Task: estimate the r²SCAN result for orthorhombic ordered Al0.6Ga0.4As (Imm2).
Answer: atomic volume 22.8 Å³ per atom

Q: What does r²SCAN give for rhombohedral Nb3C2 (R3m) (on the lattice of Zr3C2)?
A: The bulk resistivity at room temperature is 73.1 μΩ cm.

Q: What does HSE06 give for D022 Al3Ta (-1.5% biaxial strain in the (100) plane)?
A: The atomic volume is 15.3 Å³ per atom.
In experiments on unstrained Al3Ta (I4/mmm), the volume is 15.75 Å³/atom (293 K, diffraction).

Task: estimate the PET-OMAD-S (machine-learned potential) result for monoclinic ZnHg2Cd2Se5 (Cm) (+0.75% biaxial strain in the (001) plane).
Answer: lowest optical phonon frequency at Γ (imaginary shown as negative) 22.31 cm^-1

Task: estimate the optPBE-vdW result for tetragonal NiPt2Ti (P4/mmm) (on the lattice of ZrPt2Ni).
Answer: theoretical band gap 0.00 eV

Q: What does LDA give for rock-salt CaTe (Fm-3m)?
A: The atomic volume is 30.1 Å³ per atom.
When it is measured, the volume is 31.93 Å³/atom (diffraction).

Task: estimate the HSE06 result for orthorhombic ordered Ga0.75Al0.25N (Amm2) (+1.5% uniaxial strain along [001]).
Answer: theoretical minimum vertical band gap 3.448 eV
Experiment gives Ga0.75Al0.25N (alloy, P63mc) a band gap of 3.95 eV (film, 106 nm, 300 K, spectroscopic ellipsometry).

Q: What does r²SCAN give for trigonal GaB2P3 (P3m1) (+0.8% biaxial strain in the (0001) plane)?
A: The lattice parameter a is 3.439 Å, the lattice parameter c is 8.504 Å, the theoretical density is 3.514 g cm⁻³, the average nearest-neighbour interatomic distance is 2.026 Å, the d_min(Ga–first shell) is 2.225 Å and the d_max from Ga to its first coordination shell is 2.333 Å.

Q: What does PBEsol give for NbTi2C2N (Amm2)?
A: The E_f is -0.61 eV atom⁻¹.

Task: estimate the PET-OMat-S (machine-learned potential) result for hexagonal AgCuSr (P-6m2).
Answer: compression modulus 41 GPa

Task: estimate the HSE06 result for CsRbBr2 (R-3m).
Answer: theoretical minimum vertical band gap 5.448 eV

Q: What does PBEsol give for monoclinic Tl2Li3Br5 (C2/m) (+1% biaxial strain in the (001) plane)?
A: The lowest optical phonon frequency at Γ (imaginary shown as negative) is 29.14 cm^-1, the mean clamped-ion dielectric constant is 4.129 and the orientationally averaged refractive index in the long-wavelength limit is 2.032.